Task: estimate the DFT (LDA) result for TiSe in #62.
Answer: volume per atom 16.5 Å3/atom
Experimentally, it has a volume of 17.56 Å³/atom (diffraction).

Q: What does DFT (LDA) give for Ti$_{2}$SrBaO$_{6}$ in #123 (superlattice period 1 + 1)?
A: The volume per atom is 11.9 Å3/atom.

Task: estimate the PET-OMAD-S+D3(BJ) (machine-learned potential) result for K2ClI in C2/m.
Answer: volume per atom 34.0 Å3/atom

Q: What does DFT-PBE give for Li4GaBSb2 in R-3m (2 + 2 superlattice)?
A: The volume per atom is 17.3 Å3/atom.

Q: What does PET-OMAD-S (machine-learned potential) give for CuAu-ordered GaAlN$_{2}$ (superlattice period 1 + 1)?
A: The volume per atom is 10.9 Å3/atom.

Task: estimate the DFT-PBE result for Cu$_{4}$YCeSi$_{2}$Ge$_{2}$ in #99 (superlattice period 1 + 1).
Answer: volume per atom 16.7 Å3/atom

Q: What does PET-OMat-S (machine-learned potential) give for GaIn$_{2}$Sb$_{3}$ in #156?
A: The volume per atom is 34.4 Å3/atom.

Q: What does DFT-PBEsol give for PdPtSi2 in Pmn21 (2 + 2 superlattice)?
A: The volume per atom is 14.7 Å3/atom.

Q: What does AM05 give for VNbN2 in P-6m2?
A: The volume per atom is 9.6 Å3/atom.

Q: What does DFT-r2SCAN give for Co2Ni2SiGe3 in P1 (2 + 2 superlattice)?
A: The volume per atom is 12.7 Å3/atom.

Task: estimate the SevenNet-0+D3(BJ) (machine-learned potential) result for Ga$_{2}$Al$_{2}$SbAs$_{3}$ in #160.
Answer: volume per atom 24.3 Å3/atom

Task: estimate the DFT (LDA) result for MoNbS$_{4}$ in #187.
Answer: volume per atom 17.5 Å3/atom

Task: estimate the DFT-PBEsol result for antifluorite Mg$_{2}$Ge.
Answer: volume per atom 21.5 Å3/atom

Q: What does DFT-r2SCAN give for Sn$_{2}$Pb$_{2}$S$_{2}$TeSe in #6 (superlattice period 1 + 1)?
A: The volume per atom is 28.6 Å3/atom.

Q: What does SevenNet-l3i5 (machine-learned potential) give for ZnGeAsP in #24 (superlattice period 1 + 1)?
A: The volume per atom is 21.9 Å3/atom.

Q: What does SevenNet-0 (machine-learned potential) give for Hg2Zn2SeSTe2 in No. 156 (SL with (m, n) = (1, 1))?
A: The volume per atom is 29.3 Å3/atom.

Q: What does MEAM (force field) give for NiMnCo$_{4}$Fe$_{2}$ in #123 (superlattice period 1 + 1)?
A: The volume per atom is 11.3 Å3/atom.

Task: estimate the DFT-PBEsol result for Hf$_{2}$SiGeO$_{8}$ in #82.
Answer: volume per atom 9.9 Å3/atom

Task: estimate the PET-MAD-S 1.6 (machine-learned potential) result for HfTiPd2Cd2Zn2 in Pmm2 (1 + 1 superlattice) (remark: doubtful).
Answer: volume per atom 16.9 Å3/atom

Q: What does EAM (force field) give for ZrTaMo in Cmmm (1 + 1 superlattice)?
A: The volume per atom is 18.3 Å3/atom.

Q: What does PET-OMAD-S (machine-learned potential) give for Ga2NAs in Pmn21?
A: The volume per atom is 16.2 Å3/atom.

Q: What does DFT-r2SCAN give for Hg$_{2}$TeSe in #156 (superlattice period 3 + 3)?
A: The volume per atom is 32.6 Å3/atom.

Task: estimate the rSCAN result for HgCuLi$_{2}$Sb$_{2}$ in #156 (superlattice period 1 + 1).
Answer: volume per atom 20.9 Å3/atom

Task: estimate the SevenNet-0 (machine-learned potential) result for NbTaAsP in #6 (superlattice period 2 + 2).
Answer: volume per atom 17.0 Å3/atom